DFT results

Within VASP (RPBE), Pt(111) at 350 °C and 100 Pa is found to have a lowest exchange energy with the second layer of 0.00 eV, a barrier of OH + H of 0.69 eV and a log10 of the cleaning time in seconds of -1.82.

Within PBE, hydrogen at 100 °C in palladium with 1000 vacancies per million lattice sites is found to have a migration barrier of 0.251 eV and a trap's binding energy of 0.150 eV.

Within r²SCAN+rVV10, the (101) surface of MgGa2Se4 (I-42m) is found to have a semilocal ionisation energy of 6.44 eV and a semilocal electron affinity of 4.75 eV.

Ge with 15% Si, doped with 10^19.8 cm⁻³ Ga, grown at 575 °C was studied in our DFT code (r²SCAN), where its log10 of the holes per cm³ equals 19.80 and its supersaturation equals -0.444 eV.

Within r²SCAN+rVV10, AgO3Ta (R-3c) is found to have a density of 9.32 g/cm³, an energy above competing phases of -7 meV/atom and a cohesive energy of 6.28 eV/atom. As measured, AgO3Ta (perovskite type) has a density of 9.244 g/cm³ (X-ray cell volume).

LaUO4 (R-3m) was studied in r²SCAN, with faces that PET-OMat relaxed and DFT didn't, where its formation energy of a 5 nm particle, from slabs that a learned potential alone relaxed equals -3.674 eV per atom.

Within RPBE, the (010) surface of Co2NiGa3 (Cmmm) is found to have an adsorption energy of CH3 by RPBE of 1.42 eV.

Within r²SCAN+rVV10, CsF2Tl (P4/nmm) is found to have a formation energy of -2.32 eV per atom.

Within r2SCAN, Zn2SnF6 (P-31m) is found to have a volume of 14.0 Å³ per atom.

alpha-GaLiO2 (R-3m) was studied in r2SCAN, where its volume equals 8.8 Å³ per atom. In the lab, GaLiO2 (Pna21) shows a volume of 10.75 Å³/atom (diffraction).

NiSbTi (331) (F-43m) (no spin) was studied in r²SCAN+rVV10, where its surface energy equals 1.46 J/m².

Within r2SCAN, Ba4Li3P2Pd (R3m) is found to have a largest atomic moment of 0.10 μB, a magnetisation of 0.03 T and a size of the spin polarisation at Fermi level of 12 %.

Within our DFT code (r²SCAN), Au(100)|NiO|NiO at −0.4% strain is found to have a work function of 3.98 eV, an ordering energy of 95.7 meV, a film's stress of 4.84 N/m and a work of separation of 0.801 J/m².

Within BEEF-vdW, Ba3Pd8 (R3m) is found to have a volume of 23.1 Å³ per atom.

Al2O3: α-Al2O3 with 2 N added and 1 O removed, in charge state −2, structure a7ecc4 was studied in our DFT code (PBEsol), where its energy from the start equals 0.03 eV.

Within r2SCAN, a neutral vacant O site in AgCdO7Sb2 (P-4m2) is found to have a change of the net moment by a vacancy of 0.01 μB.

BClF6Pb2 (Cm) was studied in HSE06+D3, where its calculated least direct gap equals 5.00 eV, its density equals 5.79 g/cm³ and its energy above competing phases equals 42 meV/atom.

ZnIn2S4 (I-4) was studied in r²SCAN+rVV10, where its density equals 4.24 g/cm³, its energy above competing phases equals 30 meV/atom and its cohesive energy equals 3.56 eV/atom. Experiment gives ZnIn2S4 ((III)a layered polytype, R3m) a density of 4.42 g/cm³.

Within PBEsol interface lineup with HSE06 oxide band edges, TiC/HfO2 (1.8 nm)/SiO2 (0.7 nm) with 1 N in the oxygen plane and 4 Hf in the contact plane is found to have an effective work function of 3.83 eV.

CaLaAgSi2 (Cmcm) was studied in r2SCAN, where its formation energy equals -0.59 eV per atom.

4H-SiC, doped with 10^20.3 cm⁻³ Al, grown at 2100 °C with anion share 0.9 and 10^−1 bar of hydrogen was studied in HSE06 with charged-cell correction (remark: hydrogen from H2 or its compound with the anion, whichever gives it the lower chemical potential), where its acceptor level equals 0.213 eV.

Within r²SCAN+rVV10, CsGdTe4 (P4/nbm) is found to have a volume of 37.2 Å³ per atom.

CuNaSe (P4/nmm) was studied in PBE, where its formation energy equals -0.59 eV per atom.

2H-SnS2 (P-3m1) was studied in rev-vdW-DF2, where its magnetic moment equals 0.00 μB per atom.

BaCs2Nb2O7 (C2/m) was studied in r2SCAN, where its density equals 5.81 g/cm³, its energy above competing phases equals -6 meV/atom and its cohesive energy equals 5.85 eV/atom.

Within r2SCAN, SSn (P2_13) is found to have a density of 4.53 g/cm³, an energy above competing phases of 38 meV/atom and a cohesive energy of 3.56 eV/atom. In experiments on SSn (Pnma), the cohesive energy is 682 kJ/mol (heats of formation). In experiments on SSn (orthorhombic, Pnma), the density is 5.2 g/cm³.

Bi2Ca3O12Pb2 (R-3) was studied in G0W0@r²SCAN, where its calculated band gap by G0W0 equals 2.93 eV.

AsInTh2 (P4/mmm) was studied in r2SCAN, where its calculated band gap equals 0.00 eV.

Within r²SCAN+rVV10, ScTe (Fm-3m) is found to have a volume of 25.1 Å³ per atom. In the lab, ScTe (P63/mmc) shows a volume of 24.71 Å³/atom (293 K, diffraction).

Within PBE, Ir Σ5(310) with Ca is found to have a boundary energy of -0.180 J/m², a segregation energy of -2.64 eV per solute, an embrittling potency of 1.10 eV per solute and a segregation energy of the least bound solute of -2.64 eV.

B2LaRh3 (P6/mmm) was studied in r²SCAN+rVV10, where its formation energy equals -0.73 eV per atom.

La2Th5Si12 (P6/mmm) was studied in r²SCAN+rVV10, where its magnetic moment equals 0.00 μB per atom.